ScNi₄Be₈ in I4/mmm, No. 139 was studied in a learned potential, on a structure that the potential relaxed and DFT didn't, where its V_MLIP (MLIP-relaxed geometry, not DFT-relaxed) equals 9.73 A^3/atom, its E_f (MLIP energy and geometry, not DFT-relaxed) equals -0.292 eV/atom and its energy relative to competing phases from a machine-learning potential, on a geometry optimized with the potential but not with DFT equals 81 meV/atom.
Lu₄Co₄Tl₃Ga in Pmm2, No. 25 was studied in a learned potential, on a structure that the potential relaxed and DFT didn't, where its V_MLIP (MLIP-relaxed geometry, not DFT-relaxed) equals 19.28 A^3/atom, its E_f (MLIP energy and geometry, not DFT-relaxed) equals -0.320 eV/atom and its energy relative to competing phases from a machine-learning potential, on a geometry optimized with the potential but not with DFT equals 36 meV/atom.
AuSbTe₃ in C2/m, No. 12 was studied in a learned potential, on a structure that the potential relaxed and DFT didn't, where its V_MLIP (MLIP-relaxed geometry, not DFT-relaxed) equals 27.18 A^3/atom, its E_f (MLIP energy and geometry, not DFT-relaxed) equals -0.032 eV/atom and its energy relative to competing phases from a machine-learning potential, on a geometry optimized with the potential but not with DFT equals 49 meV/atom.
Within a learned potential, on a structure that the potential relaxed and DFT didn't, MgH₁₀CO₈ in P1̄, No. 2 is found to have a V_MLIP (MLIP-relaxed geometry, not DFT-relaxed) of 7.86 A^3/atom, an E_f (MLIP energy and geometry, not DFT-relaxed) of -1.397 eV/atom and an energy relative to competing phases from a machine-learning potential, on a geometry optimized with the potential but not with DFT of 24 meV/atom.
V₃Mn₃NiAl₃ in R3m, No. 160 was studied in a learned potential, on a structure that the potential relaxed and DFT didn't, where its V_MLIP (MLIP-relaxed geometry, not DFT-relaxed) equals 12.78 A^3/atom, its E_f (MLIP energy and geometry, not DFT-relaxed) equals -0.274 eV/atom and its energy relative to competing phases from a machine-learning potential, on a geometry optimized with the potential but not with DFT equals 77 meV/atom.
Ti₇Ni₄SiB₁₂ in Pmmm, No. 47 was studied in a learned potential, on a structure that the potential relaxed and DFT didn't, where its V_MLIP (MLIP-relaxed geometry, not DFT-relaxed) equals 9.27 A^3/atom, its E_f (MLIP energy and geometry, not DFT-relaxed) equals -0.860 eV/atom and its energy relative to competing phases from a machine-learning potential, on a geometry optimized with the potential but not with DFT equals 64 meV/atom.
AgInZrTe4 in P2/m was studied in a learned potential, on a structure that the potential relaxed and DFT didn't, where its V_MLIP (MLIP-relaxed geometry, not DFT-relaxed) equals 31.68 A^3/atom, its E_f (MLIP energy and geometry, not DFT-relaxed) equals -0.456 eV/atom and its energy relative to competing phases from a machine-learning potential, on a geometry optimized with the potential but not with DFT equals 171 meV/atom.
ordered Mg₀.₅Zn₀.₅Ni₃ in Fm3̄m, No. 225 was studied in a learned potential, on a structure that the potential relaxed and DFT didn't, where its V_MLIP (MLIP-relaxed geometry, not DFT-relaxed) equals 11.50 A^3/atom, its E_f (MLIP energy and geometry, not DFT-relaxed) equals -0.084 eV/atom and its energy relative to competing phases from a machine-learning potential, on a geometry optimized with the potential but not with DFT equals 57 meV/atom.
NiAlTe2 in I-42d was studied in a learned potential, on a structure that the potential relaxed and DFT didn't, where its V_MLIP (MLIP-relaxed geometry, not DFT-relaxed) equals 26.19 A^3/atom, its E_f (MLIP energy and geometry, not DFT-relaxed) equals -0.335 eV/atom and its energy relative to competing phases from a machine-learning potential, on a geometry optimized with the potential but not with DFT equals 135 meV/atom.
Within a learned potential, on a structure that the potential relaxed and DFT didn't, Mg2BN2F in R-3m is found to have a V_MLIP (MLIP-relaxed geometry, not DFT-relaxed) of 12.99 A^3/atom, an E_f (MLIP energy and geometry, not DFT-relaxed) of -1.738 eV/atom and an energy relative to competing phases from a machine-learning potential, on a geometry optimized with the potential but not with DFT of 58 meV/atom.
Within a learned potential, on a structure that the potential relaxed and DFT didn't, Zn₃As₂ in Aea2, No. 41 is found to have a V_MLIP (MLIP-relaxed geometry, not DFT-relaxed) of 20.51 A^3/atom, an E_f (MLIP energy and geometry, not DFT-relaxed) of -0.212 eV/atom and an energy relative to competing phases from a machine-learning potential, on a geometry optimized with the potential but not with DFT of 8 meV/atom. Measurements on Zn3As2 (I41/acd) find a formation enthalpy of -136.4 kJ/mol (emf of a molten-salt cell). Measurements on Zn3As2 (Pn-3m) find a volume of 19.61 Å³/atom (diffraction).
Within a learned potential, on a structure that the potential relaxed and DFT didn't, InWO₄ in C2/m, No. 12 is found to have a V_MLIP (MLIP-relaxed geometry, not DFT-relaxed) of 11.77 A^3/atom, an E_f (MLIP energy and geometry, not DFT-relaxed) of -2.045 eV/atom and an energy relative to competing phases from a machine-learning potential, on a geometry optimized with the potential but not with DFT of 10 meV/atom.
TiFe2H6 in P6/mmm was studied in a learned potential, on a structure that the potential relaxed and DFT didn't, where its V_MLIP (MLIP-relaxed geometry, not DFT-relaxed) equals 6.55 A^3/atom, its E_f (MLIP energy and geometry, not DFT-relaxed) equals 0.079 eV/atom and its energy relative to competing phases from a machine-learning potential, on a geometry optimized with the potential but not with DFT equals 247 meV/atom.
CaRhGe₂ in Cmcm, No. 63 was studied in a learned potential, on a structure that the potential relaxed and DFT didn't, where its V_MLIP (MLIP-relaxed geometry, not DFT-relaxed) equals 18.24 A^3/atom, its E_f (MLIP energy and geometry, not DFT-relaxed) equals -0.633 eV/atom and its energy relative to competing phases from a machine-learning potential, on a geometry optimized with the potential but not with DFT equals 67 meV/atom.
Cs₂TiO₃ in Cmce, No. 64 was studied in a learned potential, on a structure that the potential relaxed and DFT didn't, where its V_MLIP (MLIP-relaxed geometry, not DFT-relaxed) equals 22.01 A^3/atom, its E_f (MLIP energy and geometry, not DFT-relaxed) equals -2.618 eV/atom and its energy relative to competing phases from a machine-learning potential, on a geometry optimized with the potential but not with DFT equals -28 meV/atom.
Within a learned potential, on a structure that the potential relaxed and DFT didn't, Li₇AsO₂ in P2₁/m, No. 11 is found to have a V_MLIP (MLIP-relaxed geometry, not DFT-relaxed) of 10.75 A^3/atom, an E_f (MLIP energy and geometry, not DFT-relaxed) of -1.535 eV/atom and an energy relative to competing phases from a machine-learning potential, on a geometry optimized with the potential but not with DFT of 51 meV/atom.
Within a learned potential, on a structure that the potential relaxed and DFT didn't, SbBO₄ in I4̄, No. 82 is found to have a V_MLIP (MLIP-relaxed geometry, not DFT-relaxed) of 12.77 A^3/atom, an E_f (MLIP energy and geometry, not DFT-relaxed) of -1.842 eV/atom and an energy relative to competing phases from a machine-learning potential, on a geometry optimized with the potential but not with DFT of 161 meV/atom.
Within a learned potential, on a structure that the potential relaxed and DFT didn't, LuCo₂Tl in Pmma, No. 51 is found to have a V_MLIP (MLIP-relaxed geometry, not DFT-relaxed) of 17.42 A^3/atom, an E_f (MLIP energy and geometry, not DFT-relaxed) of -0.196 eV/atom and an energy relative to competing phases from a machine-learning potential, on a geometry optimized with the potential but not with DFT of 41 meV/atom.
CoPd₅InS₂ in I4̄m2, No. 119 was studied in a learned potential, on a structure that the potential relaxed and DFT didn't, where its V_MLIP (MLIP-relaxed geometry, not DFT-relaxed) equals 15.56 A^3/atom, its E_f (MLIP energy and geometry, not DFT-relaxed) equals -0.403 eV/atom and its energy relative to competing phases from a machine-learning potential, on a geometry optimized with the potential but not with DFT equals 65 meV/atom.
Within a learned potential, on a structure that the potential relaxed and DFT didn't, Cu3Re4O36H36 in P-1 is found to have a V_MLIP (MLIP-relaxed geometry, not DFT-relaxed) of 10.48 A^3/atom, an E_f (MLIP energy and geometry, not DFT-relaxed) of -1.153 eV/atom and an energy relative to competing phases from a machine-learning potential, on a geometry optimized with the potential but not with DFT of 42 meV/atom.
ScCo₄Be₈ in I4/mmm, No. 139 was studied in a learned potential, on a structure that the potential relaxed and DFT didn't, where its V_MLIP (MLIP-relaxed geometry, not DFT-relaxed) equals 9.64 A^3/atom, its E_f (MLIP energy and geometry, not DFT-relaxed) equals -0.190 eV/atom and its energy relative to competing phases from a machine-learning potential, on a geometry optimized with the potential but not with DFT equals 105 meV/atom.
Within a learned potential, on a structure that the potential relaxed and DFT didn't, Ni₅Pd₃₀B₄ in I4/m, No. 87 is found to have a V_MLIP (MLIP-relaxed geometry, not DFT-relaxed) of 13.48 A^3/atom, an E_f (MLIP energy and geometry, not DFT-relaxed) of -0.142 eV/atom and an energy relative to competing phases from a machine-learning potential, on a geometry optimized with the potential but not with DFT of 14 meV/atom.
Within a learned potential, on a structure that the potential relaxed and DFT didn't, Tb₂Fe₂C₃ in P4̄m2, No. 115 is found to have a V_MLIP (MLIP-relaxed geometry, not DFT-relaxed) of 13.89 A^3/atom, an E_f (MLIP energy and geometry, not DFT-relaxed) of -0.166 eV/atom and an energy relative to competing phases from a machine-learning potential, on a geometry optimized with the potential but not with DFT of 135 meV/atom.
Within a learned potential, on a structure that the potential relaxed and DFT didn't, Ru3P4 in C2/m is found to have a V_MLIP (MLIP-relaxed geometry, not DFT-relaxed) of 14.38 A^3/atom, an E_f (MLIP energy and geometry, not DFT-relaxed) of -0.340 eV/atom and an energy relative to competing phases from a machine-learning potential, on a geometry optimized with the potential but not with DFT of 296 meV/atom.